hexagonal MnCoGe (P63/mmc); r2SCAN; DOS near EF (about ±0.4 eV) 0.451 states/eV per atom; spin polarisation of the electronic states near the Fermi level -11.97 %; max. atomic spin moment ms 3.666 μB [expt.: ordered moment 2.4 μB (hexagonal Ni2In-type, for Mn, NMR)]
ordered Mg₀.₅Zn₁.₅RhSi (P3m1, trigonal), V_Si⁰ (site 1 of 2), supercell size: 32 atoms; r2SCAN; DOS near EF (about ±0.4 eV) 0.281 states/eV per atom
Y₃Zn (P4/mmm, tetragonal), Cd_Zn, 1 of 8 replaced; LDA; DOS near EF (about ±0.4 eV) 1.323 states/eV per atom
Heusler FeCo2Ge (Fm-3m), Cd substituting for Ge, 1 in 8; r2SCAN+rVV10; DOS near EF (about ±0.4 eV) 0.210 states/eV per atom; spin polarisation of the electronic states near the Fermi level 51.77 %; net magnetic moment of the simulation cell (spin only) 46 μB; max. atomic spin moment ms 3.107 μB
BaMnPF (P4/nmm, tetragonal), Hᵢ⁰, supercell size: 32 atoms; HSE06; DOS near EF (about ±0.4 eV) 0.243 states/eV per atom; spin polarisation of the electronic states near the Fermi level 26.34 %; net magnetic moment of the simulation cell (spin only) 30.15 μB; max. atomic spin moment ms 3.542 μB
Ba3ScTi2O9 (P-3m1); SOGGA; DOS near EF (about ±0.4 eV) 0.522 states/eV per atom; spin polarisation of the electronic states near the Fermi level -22.64 %; max. atomic spin moment ms 0.136 μB
SrCa3Ag4 (Pmm2), neutral Sr-on-Ca antisite (site 3 of 3), 32-atom cell; r2SCAN+SOC; DOS near EF (about ±0.4 eV) 0.534 states/eV per atom
LaYAl₂ (P4/mmm, tetragonal); optB88-vdW; DOS near EF (about ±0.4 eV) 0.502 states/eV per atom
La₅SnGe₂ (Fmmm, orthorhombic); HSEsol; DOS near EF (about ±0.4 eV) 0.932 states/eV per atom
Fe6PtPdNi2 (P4mm), Cr substituting for Fe (site 3 of 6), 16.7% Cr; WC; DOS near EF (about ±0.4 eV) 1.113 states/eV per atom; spin polarisation of the electronic states near the Fermi level -22.09 %; net magnetic moment of the simulation cell (spin only) 14.7 μB; max. atomic spin moment ms 2.717 μB
Ti₆PtGe₂ (P6̄2m, hexagonal), Pt_Ti⁰ (13-fold site), supercell size: 27 atoms; r2SCAN; DOS near EF (about ±0.4 eV) 0.904 states/eV per atom
TiMoS₂Se₂ (P3m1, trigonal); EV93; DOS near EF (about ±0.4 eV) 0.272 states/eV per atom
FeCo₂Pt₃Ni₂ (P4mm, tetragonal), Au_Co (next to 4 Co and 8 Pt), Au doping level: 25%; PBEsol; DOS near EF (about ±0.4 eV) 1.290 states/eV per atom; spin polarisation of the electronic states near the Fermi level -46.10 %; net magnetic moment of the simulation cell (spin only) 15.23 μB; max. atomic spin moment ms 2.760 μB
Hf₄Ni₃Au (Pm, monoclinic); r2SCAN; DOS near EF (about ±0.4 eV) 0.634 states/eV per atom
MnGa₂ (P4/mmm, tetragonal), Mo_Mn, Mo doping level: 12.5%; r2SCAN; DOS near EF (about ±0.4 eV) 0.418 states/eV per atom; spin polarisation of the electronic states near the Fermi level -6.22 %; net magnetic moment of the simulation cell (spin only) 15.56 μB; max. atomic spin moment ms 2.944 μB
Mo₂VReS₈ (Cm, monoclinic), N_S (site 6 of 8), 1 of 16 replaced; TASK; DOS near EF (about ±0.4 eV) 0.268 states/eV per atom
HfTi₂Ge₂ (P4/mbm, tetragonal), V_Hf⁰, supercell size: 30 atoms; HSE06; DOS near EF (about ±0.4 eV) 0.522 states/eV per atom
Ta2WMoS8 (P3m1); rVV10; DOS near EF (about ±0.4 eV) 0.341 states/eV per atom
BaNb₄O₆ (Cmmm, orthorhombic), Ta_Nb (5-fold site), 1 of 12 replaced; r2SCAN; DOS near EF (about ±0.4 eV) 0.230 states/eV per atom
Cu₂NiAsS₄ (I4̄2m, tetragonal), Zn_Cu, 1 of 8 replaced; optB88-vdW; DOS near EF (about ±0.4 eV) 0.537 states/eV per atom
VNi₆In (P4/mmm, tetragonal), Va_In⁰, supercell size: 32 atoms; r2SCAN; DOS near EF (about ±0.4 eV) 0.876 states/eV per atom
Pd₃Al (P4/mbm, tetragonal), V_Pd⁰ (13-fold site), supercell size: 32 atoms; MS0; DOS near EF (about ±0.4 eV) 0.589 states/eV per atom
YIrBi (P31m, trigonal), Sc_Y, 1 of 9 replaced; r2SCAN+SOC; DOS near EF (about ±0.4 eV) 0.435 states/eV per atom
Sr2Pd3Ge (R-3m), neutral Pd vacancy, 24-atom cell; TPSS; DOS near EF (about ±0.4 eV) 0.425 states/eV per atom